AuMg3 (space group P6_3/mmc, no. 194)
functional: PET-MAD-S 1.6 (machine-learned potential)
V/N: 19.9 Å3/atom
measured: volume 19.72 Å³/atom (diffraction)

Ni4SiGe3 (space group Pm, no. 6)
functional: DFT (r2SCAN)
V/N: 12.9 Å3/atom

Al2PAs (space group R3m, no. 160)
functional: DFT (r2SCAN)
V/N: 21.7 Å3/atom

PbGa2CdO6 (space group R-3, no. 148), pressure: 3 GPa
functional: DFT (PBEsol)
V/N: 12.9 Å3/atom

KO3Br (space group R3m, no. 160)
functional: r2SCAN+D3(BJ)
V/N: 16.4 Å3/atom
measured: volume 16.95 Å³/atom (diffraction)

NbTaO5 (space group Pm, no. 6)
functional: CHGNet 0.3.0+D3(BJ) (machine-learned potential)
remark: doubtful
V/N: 14.1 Å3/atom

TiZr2HfO8 (space group Pm, no. 6)
functional: DFT (PBEsol)
V/N: 19.7 Å3/atom

Si5C3Ge2 (space group Imm2, no. 44)
functional: PET-OMat-S (machine-learned potential)
V/N: 13.9 Å3/atom

RbLiF2 (space group C2/c), -1% uniaxial strain along [100]
functional: PET-MAD-S 1.6 (machine-learned potential)
V/N: 15.5 Å3/atom
measured: unstrained RbLiF2 (C2/c): volume 15.92 Å³/atom (diffraction)

Zn3MgO4 (space group P3m1, no. 156)
functional: PET-OMAD-S+D3(BJ) (machine-learned potential)
V/N: 11.6 Å3/atom

AlGaP2 (space group P3m1, no. 156), pressure: 0.5 GPa
functional: DFT (PBE)
V/N: 20.7 Å3/atom

Au2ZrLi (space group Fm-3m, no. 225), pressure: 2 GPa
functional: PET-OMat-S (machine-learned potential)
V/N: 17.8 Å3/atom